DFT results

MgRh2B2 (Fddd) by r2SCAN → V/N 13.4 A^3/atom
TiCu4Be (R3m) by r2SCAN → V/N 11.7 A^3/atom
Magnéli phase V<sub>4</sub>O<sub>7</sub> by HSE06 → V/N 10.0 A^3/atom [experiment: volume = 9.82 Å³/atom (diffraction)]
Mo<sub>3</sub>P<sub>5</sub> (No. 187) by r2SCAN → V/N 15.9 A^3/atom
RbNiO<sub>2</sub> (No. 12) by r²SCAN+rVV10 → V/N 18.8 A^3/atom
Nb<sub>4</sub>SnB<sub>4</sub> (No. 71) by PBE → V/N 12.9 A^3/atom
ScSI (No. 156) by r²SCAN+D4 → V/N 28.1 A^3/atom
RbLi₂Br₃ (Cmc2₁, no. 36) by r2SCAN → V/N 31.3 A^3/atom
RbPaN<sub>2</sub> (No. 74), non-spin-polarized by r2SCAN → V/N 21.1 A^3/atom
Mg<sub>3</sub>PN (No. 167) by r²SCAN+rVV10 → V/N 14.2 A^3/atom
Si(CN)Cl<sub>3</sub> (No. 160) by r²SCAN+D4 → V/N 26.8 A^3/atom
TmNi₃In₂ (R3m, no. 160) by r2SCAN → V/N 16.0 A^3/atom
LiBi<sub>2</sub>SbO<sub>6</sub> (No. 146) by r²SCANh → V/N 13.2 A^3/atom
BC<sub>8</sub>N (No. 6) by r²SCAN+rVV10 → V/N 8.7 A^3/atom
KNaAl2H8 (R-3) by r2SCAN → V/N 14.4 A^3/atom
Ca<sub>4</sub>Ru<sub>8</sub>B<sub>7</sub> (No. 6), non-spin-polarized by r2SCAN → V/N 13.7 A^3/atom
Si(BO<sub>3</sub>)Cl (No. 7) by vdW-DF-cx → V/N 16.5 A^3/atom
Ti<sub>2</sub>Fe<sub>2</sub>Ru<sub>2</sub>SnSb (No. 166) by r2SCAN → V/N 14.7 A^3/atom
MgSi(OH)<sub>6</sub> (No. 4) by r2SCAN → V/N 6.9 A^3/atom
BaPr<sub>2</sub>MnS<sub>5</sub> (No. 140) by PBE → V/N 24.1 A^3/atom [experiment: volume = 23.84 Å³/atom (diffraction)]
NaCoGeO<sub>4</sub> (No. 174), non-spin-polarized by r2SCAN → V/N 9.3 A^3/atom
AgNiAsO<sub>4</sub> (No. 148) by r2SCAN → V/N 13.4 A^3/atom
Hf5Sn2Te3Se9 (Cm) by r²SCAN+rVV10 → V/N 28.0 A^3/atom
NaCr<sub>2</sub>O<sub>4</sub> (No. 12) by PBE → V/N 11.7 A^3/atom
NaMoF<sub>4</sub> (No. 13) by r2SCAN → V/N 13.7 A^3/atom
CeHSe (No. 194) by PBE → V/N 18.5 A^3/atom
KPdPtZn<sub>3</sub> (No. 187) by r2SCAN → V/N 18.8 A^3/atom
epsilon-FeSi (No. 198), non-spin-polarized by r²SCAN+rVV10 → V/N 10.6 A^3/atom
NiMnF<sub>4</sub> (No. 65) by r²SCAN+U → V/N 12.1 A^3/atom
NaInSn2 (C2221) by r2SCAN → V/N 30.3 A^3/atom
rock-salt KI by PBE → V/N 46.3 A^3/atom [experiment: volume = 43.78 Å³/atom (diffraction)]
BaCu2Se2 (Pnma), no spin by r2SCAN → V/N 21.7 A^3/atom [experiment: BaCu2Se2 (Pnma): volume = 21.75 Å³/atom (diffraction)]